{"compound": "BeCd3S4", "space_group": "P-43m", "system": "-0.5% (001) biaxial strain", "method": "GGA-PBEsol", "energy relative to the unstrained cell [meV/atom]": 0.307, "mean in-plane stress, positive in tension [GPa]": -0.354}
{"compound": "In3PO7", "space_group": "R3m", "method": "r2SCAN+rVV10", "volume [Å³ per atom]": 13.7}
{"compound": "ordered PbSe0.8Te0.2", "space_group": "R-3m", "method": "GGA-PBEsol", "lowest optical phonon at the zone centre (negative if imaginary) [cm⁻¹]": 32.25}
{"compound": "ordered Cd0.25Zn0.75Se0.75Te0.25", "space_group": "Cm", "system": "under uniaxial strain of -1.5% in the [001] direction", "method": "HSE06", "lattice constant a [Å]": 15.56, "lattice constant b [Å]": 4.188, "lattice constant c [Å]": 7.141, "density [g/cm³]": 5.406, "mean distance to the nearest neighbour [Å]": 2.529, "shortest distance from Te to its first shell of neighbours [Å]": 2.595}
{"compound": "AgVO3", "space_group": "Cm", "method": "GGA-PBEsol", "energy of formation [eV per atom]": -1.62}
{"compound": "SnGe5S2Te4", "space_group": "Cm", "system": "under uniaxial strain of +2% in the [100] direction", "method": "GGA-PBEsol", "remark": "without LO-TO splitting", "top optical phonon [cm⁻¹]": 206}
{"compound": "NbP", "space_group": "R3m", "system": "in the unit cell of ZrP", "method": "r2SCAN-L", "density of states within about 0.2 eV of the Fermi level [states/eV per atom]": 1.018, "mean Fermi velocity [10⁵ m/s]": 3.177}
{"compound": "Sc2TiCu3", "space_group": "Cmmm", "method": "HSE06", "net moment [μB per atom]": 0.34}
{"compound": "ScInWO6", "space_group": "P-31c", "method": "DD-RSH-CAM", "theoretical band gap [eV]": 5.17}
{"compound": "LiOsCl6", "space_group": "P-1", "method": "r²SCAN", "hole mass (harmonic mean over directions) [m_e]": 1.914, "shear modulus (Hill average) [GPa]": 11.51, "Young's modulus (Hill average) [GPa]": 28.56, "highest zone-centre vibration of the computed cell [cm⁻¹]": 373.0, "largest spin moment on one atom [μB]": 1.737, "Poisson's ratio (Hill average)": 0.241}
{"compound": "Sb2S2Se", "space_group": "R-3m", "method": "LDA (VWN)", "hole mass (harmonic mean over directions) [m_e]": 0.524}
{"compound": "HfIrCu2", "space_group": "P4/mmm", "method": "GGA-PBEsol", "lowest optical phonon at the zone centre (negative if imaginary) [cm⁻¹]": 122.2, "resistivity from phonons at 300 K (in the basal plane) [μΩ cm]": 20.60, "resistivity from phonons at 300 K (along c) [μΩ cm]": 52.09, "electron-phonon coupling constant λ": 0.436, "electrons' mean free path at 300 K [nm]": 4.299}
{"compound": "SrZnO2", "space_group": "R-3m", "system": "+1% biaxial strain in the (10-10) plane", "method": "GGA-PBEsol", "volume [Å³ per atom]": 18.6, "measured": "unstrained SrZnO2 (Pnma): volume 13.90 Å³/atom (diffraction)"}
{"compound": "CoSi2", "space_group": "I4/mcm", "system": "under an applied pressure of 3 GPa", "method": "GGA-PBEsol", "lowest optical phonon at the zone centre (negative if imaginary) [cm⁻¹]": 177.9}
{"compound": "TiMoCAs", "space_group": "P-6m2", "system": "in the unit cell of TiNbCAs", "method": "SCAN", "density of states within about 0.2 eV of the Fermi level [states/eV per atom]": 0.427}
{"compound": "In2Al3P5", "space_group": "R-3m", "method": "MGGAC", "density of states within about 0.2 eV of the Fermi level [states/eV per atom]": 0.323}
{"compound": "ordered Mg0.2Zn0.8S0.2Se0.8", "space_group": "R3m", "system": "under an applied pressure of 1.5 GPa", "method": "r²SCAN", "volume [Å³ per atom]": 22.2}
{"compound": "LuNiZn4", "space_group": "P-6m2", "method": "GGA-PBEsol", "volume [Å³ per atom]": 15.1}
{"compound": "RbVN2", "space_group": "Fd-3m", "method": "GGA-PBEsol", "remark": "doubtful", "static permittivity": 65.7}
{"compound": "chalcopyrite MgSiAs2", "space_group": "I-42d", "system": "-1% (110) biaxial strain", "method": "r²SCAN", "strain normal to the (110) plane [%]": 0.854}
{"compound": "BeHgMnTe3", "space_group": "Imm2", "method": "r²SCAN", "remark": "not the ground state", "energy of formation [eV per atom]": -0.36}
{"compound": "Rb2NaTa3O9", "space_group": "P-3m1", "method": "r2SCAN+D3(BJ)-ATM", "energy of formation [eV per atom]": -2.87}
{"compound": "ZrAu2In", "space_group": "Pmmm", "system": "on the lattice of ZrIr2In", "method": "HSE06", "theoretical band gap [eV]": 0.00}
{"compound": "MnGaSi", "space_group": "I4/mmm", "method": "HSE06", "elastic constant C33 [GPa]": 312.9, "elastic constant C44 [GPa]": 60.65, "Poisson's ratio (Hill average)": 0.254, "longitudinal speed of sound in a polycrystal [km/s]": 6.574, "transverse speed of sound in a polycrystal [km/s]": 3.777, "elastic Debye temperature [K]": 529.5}
{"compound": "Ba2InO4", "space_group": "I4/mmm", "method": "vdW-DF2", "density of states within about 0.2 eV of the Fermi level [states/eV per atom]": 1.576}
{"compound": "NaInZrF6", "space_group": "P312", "method": "HISS", "remark": "doubtful", "mean electron mass [electron masses]": 0.99}
{"compound": "B2 NiAl", "system": "under uniaxial strain of -1% in the [110] direction", "method": "revTPSS", "volume [Å³ per atom]": 11.6, "measured": "unstrained NiAl (Pm-3m): volume 11.96 Å³/atom (diffraction)"}
{"compound": "CaSn2As", "space_group": "P4/mmm", "method": "r²SCAN", "density [g/cm³]": 5.877, "mean distance to the nearest neighbour [Å]": 3.116, "lattice constant a [Å]": 4.407, "lattice constant c [Å]": 5.128, "mean distance from the As site to its 12 nearest neighbours [Å]": 3.292}
{"compound": "SrBi2Ga2O7", "space_group": "R32", "system": "on the lattice of SrBi2Al2O7", "method": "MS-PBEl", "theoretical smallest direct gap [eV]": 3.452}
{"compound": "VMo", "space_group": "P4/nmm", "system": "4 + 4 superlattice", "method": "r²SCAN", "resistivity from phonons at 300 K (in the basal plane) [μΩ cm]": 11.76, "resistivity from phonons at 300 K (along c) [μΩ cm]": 17.97, "electron-phonon coupling constant λ": 0.592, "electrons' mean free path at 300 K [nm]": 6.579}
{"compound": "Y2PdAl6", "space_group": "P-3m1", "method": "GGA-PBEsol", "elastic constant C33 [GPa]": 126.3, "elastic constant C44 [GPa]": 38.66, "Poisson's ratio (Hill average)": 0.292, "longitudinal speed of sound in a polycrystal [km/s]": 5.824, "transverse speed of sound in a polycrystal [km/s]": 3.154, "elastic Debye temperature [K]": 394.9}
{"compound": "BaRuIrGe2", "space_group": "I-4m2", "method": "GGA-PBEsol", "density of states within about 0.2 eV of the Fermi level [states/eV per atom]": 0.382, "shear modulus (Hill average) [GPa]": 56.40, "Young's modulus (Hill average) [GPa]": 137.3, "elastic constant C11 [GPa]": 185.7, "elastic constant C12 [GPa]": 75.30, "elastic constant C13 [GPa]": 47.50}